Calculated properties

PBE0 gives Cl1 Cs1 I2 Sn1 in #47 a calculated smallest direct gap of 2.925 eV.
r2SCAN meta-GGA predicts that Al3 B1 N4 in #6 (at 8 GPa) has a calculated smallest direct gap of 5.008 eV.
HSE06@PBE predicts that O1 Zn1 (+1.5% biaxial strain in the (0001) plane) has a calculated smallest direct gap of 2.435 eV. In experiments on unstrained O1 Zn1 (P63mc), the band gap is 3.37 eV (powder, 10 K, photoluminescence).
r²SCAN+rVV10 gives antiperovskite Ca3PbO in #221 a calculated smallest direct gap of 0.153 eV.
HSEsol predicts that Pb1 S2 Zn1 in #166 has a calculated smallest direct gap of 1.464 eV.
DFT (PBE) gives monoclinic ZrMo2O8 in #15 (+1% uniaxial strain along [100]) a calculated smallest direct gap of 2.931 eV.
HSEsol predicts that CuPt-ordered In2PAs in R3m has a calculated smallest direct gap of 0.757 eV.
DFT (PBE) gives In1 N3 Sc2 in #12 (+2.4% biaxial strain in the (001) plane) a calculated smallest direct gap of 1.219 eV.